Calculated properties

- tetragonal HfZr3CN3 [I4mm, tetragonal], O substitutional on N (O_N) (next to 1 Hf and 5 Zr), with 16.7% oxygen: DFT (PBEsol) a-axis lattice constant 4.564 Å, unit cell dimension c 9.175 Å, mean dopant-site bond length (CN = 6) 2.352 Å, volume change per atom 0.160 %
- BaCu2As2 [I4/mmm], Co substituting for Cu, 1 in 10: DFT (PBEsol) a-axis lattice constant 4.173 Å, unit cell dimension c 11.49 Å, mean dopant-site bond length (CN = 4) 2.308 Å, volume change per atom -0.390 %
- orthorhombic CrVO4: DFT (PBEsol) a-axis lattice constant 5.530 Å, b lattice parameter 8.222 Å, unit cell dimension c 6.001 Å, volumetric mass density 4.063 g/cm^3, mean nearest-neighbor separation 1.750 Å, shortest nearest-neighbor distance 1.662 Å; vs measured: a = 5.568, b = 8.208, c = 5.977 Å (orthorhombic CrVO4-type (phase III), 300 K, powder XRD, on the paper's own axes)
- orthorhombic W2Mo [Fmmm, orthorhombic]: DFT (PBE) a-axis lattice constant 3.175 Å, b lattice parameter 4.497 Å, unit cell dimension c 13.49 Å, volumetric mass density 15.99 g/cm^3, mean nearest-neighbor separation 2.749 Å, shortest nearest-neighbor distance 2.749 Å